Simulation summary

CdCl<sub>6</sub>Si (R-3) by MS2 => mean atomic volume 22.3 A^3/atom
HgPbTe<sub>4</sub>Zn<sub>2</sub> (C2/m) by PET-OMAD-S (machine-learned potential) => mean atomic volume 26.1 A^3/atom
V9MoW (Cm) by MACE-MPA-0 (machine-learned potential) => mean atomic volume 13.9 A^3/atom
Pt10FeNi (P2/m) by EAM (force field) (remark: not the ground state) => mean atomic volume 14.5 A^3/atom
Ni<sub>6</sub>PtW (P4/mmm) by hybrid DFT (HSE06) => mean atomic volume 11.7 A^3/atom
Co5Ni6Al (Immm) by MACE-MPA-0 (machine-learned potential) => mean atomic volume 11.1 A^3/atom
Li2TiF6 (P42/mnm), at 9 GPa by DFT (PBEsol) => mean atomic volume 9.4 A^3/atom; vs lab value: Li2TiF6 (P42/mnm) at ambient pressure: volume 10.64 Å³/atom (diffraction)
Al<sub>3</sub>NiPt<sub>2</sub> (P-4m2), at 8 GPa by DFT (r2SCAN) => mean atomic volume 15.7 A^3/atom
AuO<sub>6</sub>ScSr<sub>2</sub> (Fm-3m) by MACE-MPA-0 (machine-learned potential) => mean atomic volume 13.4 A^3/atom
Ru<sub>6</sub>SbSi (P4/mmm) by DFT (r2SCAN) (remark: doubtful: it relaxed to a cell whose proportions differ from the given one's by over 8%) => mean atomic volume 14.5 A^3/atom
C<sub>2</sub>I<sub>4</sub>O<sub>2</sub>Pt<sub>2</sub> (C2/c), at 2 GPa by HSE06+D3 => mean atomic volume 25.8 A^3/atom
antimony pentachloride (P2<sub>1</sub>/c), at 4 GPa by DFT-LDA => mean atomic volume 21.6 A^3/atom; vs lab value: SbCl5 (P21/c) at ambient pressure: volume 27.27 Å³/atom (diffraction)